Computed values

According to vdW-DF-cx, fluorite-type CoSi2 (space group No. 225) (pressure: 5 GPa) has a V/N of 12 Å³/atom. Measurements on CoSi2 (Fm-3m) at ambient pressure find a volume of 12.87 Å³/atom (diffraction).
According to SCAN, MgZnO2 (space group P-4m2) (+1% biaxial strain in the (100) plane) has a V/N of 12 Å³/atom.